Crystal; Space group; Case; Method; Result; expt.
rhombohedral K₂CeTe₃O₁₂; R3̄m; -; DFT-HSE06; calculated energy band gap 3.46 eV; -
Fe3Si2; R-3m; -; DFT-r2SCAN; "G 95 GPa; elastic modulus (E) 236 GPa"; -
CaF2-type UN₂; -; -; the RPA on a second structure type (on r2SCAN's orbitals); "relative energy ΔE of the rutile-type structure (RPA) 219 meV/atom; absolute value of the energy difference ΔE with respect to the rutile-type polymorph in the random-phase approximation 219 meV/atom"; -
cubic Pb; Fm3̄m; (110) face; DFT-r2SCAN; surface energy 0.34 J/m2; Pb (Fm-3m): mean surface energy 0.62 J/m² (high temperature, near melting point)
tetragonal FeZn; P4/mmm; -; DFT-r2SCAN; "mass density 8.04 g cm⁻³; formation energy with respect to competing phases 10 meV/atom; atomization energy per atom 3.08 eV per atom; total DOS at the Fermi energy 0.40 per eV per atom"; -
Ruddlesden-Popper Ba2ZrO4; I4/mmm; -; DFT-HSE06; "calculated minimum direct band gap 4.81 eV; mass density 6.07 g cm⁻³; formation energy with respect to competing phases -10 meV/atom"; -
alpha-Fe; -; -; DFT-r2SCAN; "maximum local magnetic moment 2.81 μ_B; μ_0M_s 2.62 T; magnitude of the spin polarisation P at the Fermi energy 66 %; energy by which FM order is favored over the best competing order 365 meV per magnetic atom"; ordered moment 2.2 μB (for Fe, polarized neutron diffraction), saturation magnetisation 2.15 T (α, 298 K)
orthorhombic Mg₂VO₃; Immm; -; r2SCAN+U+rVV10; "maximum local magnetic moment 2.17 μ_B; μ_0M_s 0.00 T; energy by which FM order is favored over the best competing order -180 meV per magnetic atom"; -
monoclinic Li₃CaGa₂; C2/m; (101̄) face; DFT-r2SCAN; work function Φ 2.87 eV; -
orthorhombic LiGaSe₂; Pna2₁; -; DFT-r2SCAN; "mass density 4.15 g cm⁻³; formation energy with respect to competing phases -81 meV/atom; atomization energy per atom 3.42 eV per atom"; density 4.24 g/cm³ (single crystal, calculated from X-ray cell)
orthorhombic Y₃Au; Pnma; -; DFT-r2SCAN; magnetic moment 0.12 μB per atom; -
2H-GaP; -; -; G₀W₀@HSE06; "minimum direct G0W0 band gap (HSE06 starting point) 2.48 eV; difference between the lowest direct and fundamental band gaps (E_dir − Eg) from G₀W₀ on top of HSE06 0.00 eV"; GaP (P63mc): band gap 2.19 eV (nanostructure, film, 10 K, photoluminescence excitation)
orthorhombic Ba₃FeSbO₇; Cmcm; -; DFT-HSE06; calculated energy band gap 3.61 eV; -
TaAu2; P6/mmm; -; DFT-r2SCAN; atomic volume 17.1 Å3/atom; -
Ca2P2Se6; P21/c; -; DFT-r2SCAN; atomic volume 25.3 Å3/atom; volume 24.90 Å³/atom (diffraction)
ZrMoN2; Pnma; (101) surface; DFT-r2SCAN; surface energy 2.03 J/m2; -